Calculated properties

half-Heusler titanium cobalt antimonide (F$\bar{4}$3m), +2.4% uniaxial strain along [110] | LAK | average volume per atom 17.5 A^3/atom
NbHf$_3$O$_8$ (P2/m), +3% uniaxial strain along [010] | r²SCAN | average volume per atom 12.4 A^3/atom
V$_5$B$_2$Si T2 phase | r²SCAN | average volume per atom 11.1 A^3/atom [observed: volume = 11.38 Å³/atom (diffraction)]
ZrGeSi$_2$O$_8$ (C2) | SevenNet-l3i5+D3(BJ) (machine-learned potential) | average volume per atom 16.0 A^3/atom
SnMgO2 (P21/m) | MACE-MPA-0+D3(BJ) (machine-learned potential) | average volume per atom 15.6 A^3/atom
NaCrSe$_2$ (R$\bar{3}$m), +1% biaxial strain in the (0001) plane | LDA | average volume per atom 19.6 A^3/atom [observed: unstrained NaCrSe2 (R-3m): volume = 20.34 Å³/atom (4 K, diffraction)]
FeB (iron monoboride) (Pnma), no spin | PBEsol | average volume per atom 7.6 A^3/atom [observed: FeB (Pnma): volume = 8.23 Å³/atom (300 K, diffraction)]
Gd2Co17C3 (R-3m) | PBE+U | average volume per atom 11.8 A^3/atom